Computed values

Calculations on the SrNi4P2 (001) surface [P4_2/mnm] (7.0 Å film) with r²SCAN yield an average nearest-neighbour interatomic distance of 2.329 Å, an extent of the slab's atomic coordinates along the surface normal of 6.359 Å and a minimum interatomic distance of 2.164 Å.
With GGA-PBEsol, we obtain for the BaPtGa (001) surface [P2_13] (6.8 Å film) a workfunction of 2.84 eV.
With SCAN+rVV10, we obtain for the MgPbSSe (11-20) surface [P-6m2] (10.0 Å film) (remark: doubtful: it includes the strain energy of another functional's geometry) a surface formation energy of 0.57 J/m2.
With r2SCAN+rVV10, we obtain for Fe substituting for Ni in Sc3PdNi2 [P4/mmm] (1 in 8) an average DOS within approximately ±0.4 eV of the Fermi level of 0.623 states/eV per atom.
With HSE, we obtain for the (11-20) surface plane of strontium tin oxide (SrSnO3) [R-3c] (11.5 Å film) a computed energy band gap of 2.94 eV. As measured, bulk SrSnO3 (Pnma) has a band gap of 4.16 eV.
Calculations on CsRbScAgF6 [R3] with SevenNet-l3i5 (machine-learned potential) yield a formation energy of -3.00 eV per atom.
With GGA-PBEsol, we obtain for Hf3Ir3Co3AlIn2 [Imm2] a net magnetic moment μ of 0.25 Bohr magnetons per atom.
Calculations on Na2Li2MgZnTe4 [Cm] with GGA-PBEsol yield a formation energy of -0.84 eV per atom.
Calculations on a slab model of the (11-20) surface of iridium monoboride (IrB) (about 14 Å thick, with Ru for the outermost Ir) with r²SCAN yield an average DOS within approximately ±0.2 eV of the Fermi level of 0.405 states/eV per atom.
With optPBE-vdW, we obtain for the Ni4Zn (100) surface [I4/m] (8.3 Å film) (remark: doubtful: it includes the strain energy of another functional's geometry) a surface formation energy of 2.16 J/m2.
Calculations on the Ni_Pd defect (12-fold site) in La3Pd5Si [C2/m] (1 in 20) with HSE yield an average DOS within approximately ±0.4 eV of the Fermi level of 0.404 states/eV per atom.
With r²SCAN, we obtain for the Nb_Zn defect in sphalerite zinc monoselenide (1 in 16) a net spin magnetisation per cell of 2.926 μB and a highest spin magnetic moment among all atomic sites of 1.807 μB.
Calculations on a slab model of the (0001) surface of Pt2Cu (about 13 Å thick, with Pd for the outermost Pt) with r²SCAN (remark: doubtful) yield an average DOS within approximately ±0.2 eV of the Fermi level of 0.874 states/eV per atom.
Calculations on Na substituting for In in Ti2InN [P63/mmc] (1 in 8) with HISS yield an average DOS within approximately ±0.4 eV of the Fermi level of 0.378 states/eV per atom.
Calculations on the RuNi2Cu2 (0001) surface [R-3m] (10.2 Å film) with vdW-DF3-opt1 (remark: doubtful: it includes the strain energy of another functional's geometry) yield a surface formation energy of 1.68 J/m2.
With r2SCAN+rVV10, we obtain for a neutral Ge vacancy (site 7 of 11) in Sn3Ge11 [R3m] (42-atom cell) an average DOS within approximately ±0.4 eV of the Fermi level of 0.170 states/eV per atom.
With GGA-PBEsol, we obtain for the Pb_As defect in BaRu2AsP [I4mm] (1 in 5) an average DOS within approximately ±0.4 eV of the Fermi level of 0.404 states/eV per atom.
With SevenNet-l3i5 (machine-learned potential), we obtain for Cl substituting for F in Na2SnF6 [P-31m] (1 in 36) a ΔE_sub of 2.52 eV.
With r²SCAN, we obtain for the Co_Fe defect in FeSb4 [C2] (1 in 6) a ΔE_sub of -0.37 eV.
Calculations on the Bi_Zn defect in wurtzite-derived zinc silicon nitride (1 in 8) with GAM (remark: doubtful: it includes the strain energy of another functional's geometry) yield a ΔE_sub of 5.10 eV.
Calculations on the neutral V_Y defect (14-fold site) in Y6NiIn2 [P-62m] (27-atom cell) with r²SCAN (remark: doubtful: the result may have an error that comes from the set-up or the analysis) yield an average outward displacement of the defect's nearest neighbors of -0.207 Å.
With r²SCAN, we obtain for Y3Cu2In3 [P-62m] an average DOS within approximately ±0.2 eV of the Fermi level of 0.537 states/eV per atom.
Calculations on Cd5Se3Te2 [I-4m2] with GGA-PBEsol (remark: doubtful: it relaxed to a cell whose proportions differ from the given one's by over 8%) yield a computed largest eigenvalue gap in the neighborhood of the Fermi level of 0.393 eV and a computed occupied-unoccupied gap of 0.393 eV. Experiment gives CdSe0.6Te0.4 (hexagonal, P63mc) a band gap of 1.55 eV (film, optical absorption).
Calculations on the neutral V_O defect (site 4 of 6) in SrLaFeSnO6 [Pc] (40-atom cell) with GGA-PBEsol (remark: not the ground state) yield a net spin magnetisation per cell of 18 μB and a highest spin magnetic moment among all atomic sites of 3.731 μB.
Calculations on the N_B defect in Mg2Sc2Ir4B [I4/mmm] (1 in 4) with GGA-PBEsol yield an average DOS within approximately ±0.4 eV of the Fermi level of 0.280 states/eV per atom.
With HSE, we obtain for the neutral In_Cu defect (site 3 of 3) in MgCu9In2 [C2/m] (36-atom cell) an average DOS within approximately ±0.4 eV of the Fermi level of 0.295 states/eV per atom.
Calculations on the Ti2Pd2AlSb (110) surface [I-42d] (4.3 Å film) with r²SCAN yield a surface formation energy of 1.65 J/m2.
Calculations on the Cs2CaClI3 (010) surface [Immm] (12.1 Å film) with SG4 yield an IP of 5.47 eV.
Calculations on InGa7P5As3 [Cm] with HSE yield a formation energy of -0.47 eV per atom.
With WC, we obtain for Ti2Ge [I4/mcm] (remark: doubtful: it includes the strain energy of another functional's geometry) a formation energy of -0.62 eV per atom.
Calculations on Mg3TiRh4 [P4/mmm] with optB88-vdW yield an average DOS within approximately ±0.4 eV of the Fermi level of 0.401 states/eV per atom.
With HSE, we obtain for the NaTl2CrCl6 (11-20) surface [P-3m1] (13.8 Å film) an average nearest-neighbour interatomic distance of 2.551 Å, an extent of the slab's atomic coordinates along the surface normal of 13.68 Å and a minimum interatomic distance of 2.324 Å.